Simulation summary

GGA-PBEsol run on fluorite-type NiSi₂ finished: bulk modulus = 160 GPa
GGA-PBEsol run on ordered Cd₀.₈Hg₀.₂Se (space group P3m1, #156), P3m1 ordering, 20% unlike pairs finished: volume = 28.4 Å^3/atom
GGA-PBEsol run on ordered In₀.₅Ga₀.₅P (space group Pmmn, #59) finished: volume = 22.1 Å^3/atom
LDA run on LaYO₃ (space group P3̄m1, #164), +2.4% (0001) biaxial strain finished: total (electronic + ionic) dielectric constant = 25.9; vs experiment: LaYO3 (Pnma): static permittivity 29 (film, La2O3 and Y2O3 combined 1:1)
r²SCAN+D3(BJ) run on ordered W₀.₅Mo₀.₅S₂ (space group Cm, #8), -2.4% (100) biaxial strain finished: calculated band gap E_g = 1.18 eV; vs experiment: unstrained W0.5Mo0.5S2 (alloy, P63/mmc): band gap 1.4 eV (photoluminescence at ambient conditions)
LDA run on Pb₃C₂Ge (space group P3m1, #156) finished: volume = 21.5 Å^3/atom
EAM (force field) run on Mg2Pb (space group Fm-3m), +1% uniaxial strain along [110] finished: elastic strain energy = -0.057 meV/atom, tension-positive uniaxial stress = -0.051 GPa
GGA-PBEsol run on ordered AlIn₀.₅Ga₀.₅O₃ (space group R3, #146), uniaxial strain ∥ [112̄0]: +0.8% (remark: doubtful) finished: hole effective mass (harmonic mean over directions) = 1.681 mₑ
AM05 run on ordered Li₂Se₀.₂₅S₀.₇₅ (space group Pm3̄m, #221) finished: hole effective mass (harmonic mean over directions) = 0.698 mₑ
SevenNet-0+D3(BJ) (machine-learned potential) run on Janus SnSSe (space group P3m1), -2.4% biaxial strain in the (0001) plane finished: volume = 22.8 Å^3/atom
SevenNet-l3i5+D3(BJ) (machine-learned potential) run on NaLaPb₂O₆ (space group I4̄2m, #121) finished: lowest zone-center optical phonon frequency (negative if imaginary) = -162.0 cm-1
r²SCAN run on CuTe₂Cl, atomically thin sheet, isotropic in-plane strain of +2.4% finished: CBM depth below vacuum = 4.16 eV
GGA-PBE run on Cr₄Pt₂B (space group Fd3̄m, #227) finished: volume = 12.9 Å^3/atom
GGA-PBEsol run on SnC (space group P6₃mc, #186) finished: volume = 16.0 Å^3/atom
LDA run on ZrPtGe (space group F4̄3m, #216) finished: heat of formation = -1.05 eV atom⁻¹
GGA-PBE run on ScMnB₄ (space group Pbam, #55) finished: volume = 8.8 Å^3/atom
GGA-PBEsol run on ordered Ba₀.₅Sr₀.₅HfO₃ (space group Amm2, #38), in the unit cell of BaSrRu₂O₆ finished: calculated min. direct gap = 2.764 eV
GGA-PBEsol run on Pt₄Na₇Sb (space group R3, #146) finished: mass density = 5.752 g/cc, mean NN distance = 2.725 Å, cell parameter a = 9.431 Å, lattice parameter c = 11.95 Å, average distance from the Na site to its 4 nearest neighbors = 2.980 Å
GGA-PBE run on ordered Hf₀.₅Zr₀.₅O₂ (space group P4̄m2, #115), -0.75% (001) biaxial strain finished: volume = 11.2 Å^3/atom
r²SCAN run on VRuSi (space group F4̄3m, #216) finished: heat of formation = -0.31 eV atom⁻¹
GGA-PBEsol run on Sr₆CN₂Te (space group P4/mmm, #123) finished: heat of formation = -0.38 eV atom⁻¹
GFN1-xTB (tight binding) run on Bi₂Se (space group P3̄m1, #164), +1% (0001) biaxial strain (remark: doubtful: it relaxed to a cell whose proportions differ from the given one's by over 8%) finished: elastic strain energy = 0.412 meV/atom, mean in-plane normal stress in the tension-positive convention = 0.386 GPa
PBE+D3(BJ) run on zinc blende AlN finished: shear modulus (VRH average) = 118.8 GPa, Young's modulus (Voigt–Reuss–Hill average) = 296.1 GPa, elastic modulus C11 = 279.8 GPa, elastic modulus C12 = 152.7 GPa, elastic modulus C44 = 180.2 GPa; vs experiment: AlN (P63mc): shear modulus 131 GPa, Young's modulus 320 GPa (ceramic, 170 W/m/K grade substrate)
r²SCAN run on Na6CSe (space group P-6m2) (remark: doubtful: it includes the strain energy of another functional's geometry) finished: heat of formation = 0.04 eV atom⁻¹
GGA-PBE run on cubic Laves phase SrPd2 (space group Fd-3m) finished: volume = 20.7 Å^3/atom; vs experiment: volume 19.77 Å³/atom (diffraction)
MEAM (force field) run on CoFe (space group P2₁/m, #11) finished: volume = 11.4 Å^3/atom; vs experiment: CoFe (Pm-3m): volume 11.66 Å³/atom (diffraction)
PW91 run on ordered In₀.₅Al₀.₅P₀.₅Sb₀.₅ (space group P3m1, #156) finished: volume = 28.4 Å^3/atom
GGA-PBE run on Mg2Pb3Se5 (space group I4/mmm), -1.6% uniaxial strain along [100] finished: hole effective mass (harmonic mean over directions) = 0.206 mₑ, elastic strain energy = 1.350 meV/atom, tension-positive uniaxial stress = -0.993 GPa
GGA-PBE run on LaYTa₂S₈ (space group Cm, #8) finished: average distance from the Y site to its 5 nearest neighbors = 2.774 Å
GGA-PBEsol run on Sc₂InGa₃N₆ (space group Pm, #6) finished: conduction-band effective mass = 0.22 mₑ
TPSS run on ordered Ge₀.₁₂₅Si₀.₈₇₅C (space group Cm, #8) (remark: doubtful: it includes the strain energy of another functional's geometry) finished: heat of formation = -0.27 eV atom⁻¹
LDA run on Rb₂CdSe₂O₆ (space group R3̄m, #166) finished: volume = 16.2 Å^3/atom; vs experiment: volume 17.07 Å³/atom (298 K, diffraction)